[GGA-PBEsol] TiMo3 [#71] (remark: without LO-TO splitting): highest zone-center phonon frequency = 304 cm⁻¹
[PBEsol+SOC] Y2Ge2O7 [C2/m], +1% biaxial strain in the (001) plane (remark: without LO-TO splitting): highest zone-center phonon frequency = 923 cm⁻¹
[GFN1-xTB (tight binding)] InGa2Al2As5 [#119], uniaxial strain ε = +1.5% along [110] (remark: without LO-TO splitting): highest zone-center phonon frequency = 336 cm⁻¹
[GGA-PBEsol] tetragonal TiIr (remark: without LO-TO splitting): highest zone-center phonon frequency = 202 cm⁻¹
[MACE-MPA-0 (machine-learned potential)] Mg2LiInS4 [#121] (remark: without LO-TO splitting): highest zone-center phonon frequency = 349 cm⁻¹
[PET-OMat-S (machine-learned potential)] Nb2PtNi [I4/mmm] (remark: without LO-TO splitting): highest zone-center phonon frequency = 255 cm⁻¹
[r2SCAN meta-GGA] Sr4SbPBr2 [#119] (remark: without LO-TO splitting): highest zone-center phonon frequency = 255 cm⁻¹
[HSE06 hybrid DFT] TiNbCAs [#186] (remark: without LO-TO splitting): highest zone-center phonon frequency = 606 cm⁻¹
[r2SCAN meta-GGA] β-moly disilicide [#180], under +3.6% shear between [1-100] and [0001] (remark: without LO-TO splitting): highest zone-center phonon frequency = 420 cm⁻¹ [experiment: unstrained MoSi2 (I4/mmm): highest zone-centre phonon = 440 cm⁻¹ (Raman scattering)]
[GGA-PBEsol] Pb2InNbO6 [Fm-3m] (remark: without LO-TO splitting): highest zone-center phonon frequency = 830 cm⁻¹
[GGA-PBEsol] La2S2Se [#71] (remark: without LO-TO splitting): highest zone-center phonon frequency = 262 cm⁻¹
[PET-OMat-S (machine-learned potential)] Y2Ni2Te [#187] (remark: without LO-TO splitting): highest zone-center phonon frequency = 238 cm⁻¹
[HISS+SOC] LaNiBi [#216] (remark: without LO-TO splitting): highest zone-center phonon frequency = 141 cm⁻¹
[GGA-PBEsol] Rb2In2PbSn [#99], under +3.6% shear between [001] and [110] (remark: without LO-TO splitting): highest zone-center phonon frequency = 135 cm⁻¹
[GAM] Al2NP [#156] (remark: without LO-TO splitting): highest zone-center phonon frequency = 627 cm⁻¹
[GGA-PBEsol] hexagonal niobium diboride (remark: without LO-TO splitting): highest zone-center phonon frequency = 807 cm⁻¹
[EAM (force field)] PtNiCu2 [#139] (remark: without LO-TO splitting): highest zone-center phonon frequency = 277 cm⁻¹
[r²SCAN+D4] Ga3AlPAs3 [#25], (001) in-plane biaxial strain of +1.5% (remark: without LO-TO splitting): highest zone-center phonon frequency = 416 cm⁻¹
[GGA-PBEsol] zinc blende ZnS [#216], uniaxial strain ε = -2% along [001] (remark: without LO-TO splitting): highest zone-center phonon frequency = 284 cm⁻¹ [experiment: unstrained ZnS (F-43m): highest zone-centre phonon = 276.9 cm⁻¹ (inelastic neutron scattering at room temperature)]
[GGA-PBEsol] ScTlGeI6 [#149] (remark: without LO-TO splitting): highest zone-center phonon frequency = 211 cm⁻¹
[HSE06 hybrid DFT] GaAl3N3P [Amm2] (remark: without LO-TO splitting): highest zone-center phonon frequency = 611 cm⁻¹
[HSE06 hybrid DFT] HfPdCoSi2 [#119] (remark: without LO-TO splitting): highest zone-center phonon frequency = 555 cm⁻¹
[r2SCAN meta-GGA] BaFe2PAs [#107], uniaxial strain ε = +1.5% along [100] (remark: without LO-TO splitting): highest zone-center phonon frequency = 417 cm⁻¹
[GGA-PBEsol] Mg2Pd2Al [#71], uniaxial strain ε = +0.5% along [001] (remark: without LO-TO splitting): highest zone-center phonon frequency = 376 cm⁻¹
[GGA-PBEsol] AgTlTe [Cmcm] (remark: without LO-TO splitting): highest zone-center phonon frequency = 114 cm⁻¹
[SevenNet-l3i5 (machine-learned potential)] CoMo3 [#71], uniaxial strain ε = +0.5% along [001] (remark: without LO-TO splitting): highest zone-center phonon frequency = 222 cm⁻¹
[PET-OMAD-S (machine-learned potential)] manganese metal (Mn) [#166], (0001) in-plane biaxial strain of +2% (remark: without LO-TO splitting): highest zone-center phonon frequency = 304 cm⁻¹
[r2SCAN meta-GGA] HfTiNbSn [#99] (remark: without LO-TO splitting): highest zone-center phonon frequency = 252 cm⁻¹
[HSE06 hybrid DFT] CdMnS2 [#25] (remark: not the ground state; without LO-TO splitting): highest zone-center phonon frequency = 319 cm⁻¹
[SevenNet-0 (machine-learned potential)] Mg5InSi [#123] (remark: without LO-TO splitting): highest zone-center phonon frequency = 241 cm⁻¹
[GGA-PBEsol] Ti6N [#162] (remark: without LO-TO splitting): highest zone-center phonon frequency = 575 cm⁻¹
[PET-OMat-S (machine-learned potential)] 9R-barium ruthenium trioxide [#166], uniaxial strain ε = -2.4% along [11-20] (remark: without LO-TO splitting): highest zone-center phonon frequency = 600 cm⁻¹ [experiment: unstrained BaRuO3 (9-layer polytype, R-3m): highest zone-centre phonon = 625 cm⁻¹ (single crystal, 300 K, Raman scattering)]